Q: What does RPBE give for ordered LiTa0.5Nb0.5O3 [R3, no. 146] (+0.75% biaxial strain parallel to (10-10))?
A: The cell volume per atom is 12 A^3/atom.

Q: What does rev-vdW-DF2 give for CdGeS3 [R3m, no. 160] (remark: doubtful: it relaxed to a cell whose proportions differ from the given one's by over 8%)?
A: The cell volume per atom is 20 A^3/atom.

Q: What does DFT-r2SCAN give for a sheet of WPI (-3% biaxial strain in its plane)?
A: The lowest q = 0 optical phonon frequency ν_opt (minus sign if imaginary) is 94.47 1/cm.

Q: What does MACE-MPA-0 (machine-learned potential) give for MnFe2Pd9 [P4/mmm, no. 123]?
A: The cell volume per atom is 15 A^3/atom.

Task: estimate the PET-OMat-S+D3(BJ) (machine-learned potential) result for TiSiC2 [P6_3mc, no. 186].
Answer: c44 38.69 GPa, Poisson's ratio νH in the Hill approximation 0.321, longitudinal sound velocity vl (polycrystalline) 8.870 km s⁻¹, S-wave velocity of the polycrystalline material 4.554 km s⁻¹ and Debye temperature ΘD from the average sound velocity 670.2 K

Q: What does DFT-PBEsol give for a freestanding sheet of VTeSe (cell parameters taken from NbTeSe)?
A: The DOS within ~0.2 eV of EF is 0.464 states/eV per atom, the degree of spin polarisation around EF is -36.62 % and the highest spin magnetic moment among all atomic sites is 0.728 μB.

In experiments on ZrO2 (P42/nmc), the volume is 11.13 Å³/atom (diffraction).
Task: estimate the PET-OMAD-S (machine-learned potential) result for tetragonal ZrO2.
Answer: cell volume per atom 11 A^3/atom

Experiment gives NaSnP (P63mc) a = 3.882, c = 11.68 Å (298 K, powder XRD).
Q: What does DFT-PBEsol give for NaSnP [P63mc]?
A: The cell parameter a is 3.867 Å, the c is 11.64 Å, the mass per unit volume is 3.806 g/cm3 and the mean nearest-neighbour distance is 2.712 Å.